With DFT (PBE), we obtain for EuGeN2 (P3m1) a ⟨v_F⟩ of 0.914 10⁵ m/s and a largest local magnetic moment (spin contribution) of 6.369 Bohr magnetons.

Calculations on AuFeSe2 (R3m) with SCAN yield a density of states within about 0.2 eV of the Fermi energy of 0.818 states/eV per atom, a ⟨v_F⟩ of 2.159 10⁵ m/s, a degree of spin polarisation around E_F of -48.68 % and a largest local magnetic moment (spin contribution) of 3.535 Bohr magnetons.

Calculations on rhombohedral Nb6Zn7 intermetallic (R-3m) (ε_biax = -3% in the (0001) plane) with DFT (LDA) yield a (0001) out-of-plane strain of 2.297 %.

Calculations on hexagonal LuCuSn intermetallic (P63mc) with DFT (PBE) yield an enthalpy of formation of -0.5 eV/atom.

Calculations on cesium silver antimony iodide double perovskite with DFT (r2SCAN) yield a hole effective mass (harmonic mean over directions) of 0.311 m_0.

Calculations on L11 CoPt (R-3m) (-3% uniaxial strain along [0001]) with SevenNet-0 (machine-learned potential) yield a volume per atom of 14 Å^3/atom. Experiment gives unstrained CoPt (P4/mmm) a volume of 13.34 Å³/atom (diffraction).

Calculations on rhombohedral InLiH2F2 (R3m) (at 6 gigapascals) with DFT (PBEsol) yield a theoretical lowest direct bandgap of 2.733 eV.

With rVV10, we obtain for PbAs2S2Te2 (R-3m) a m_e* of 0.10 m_0.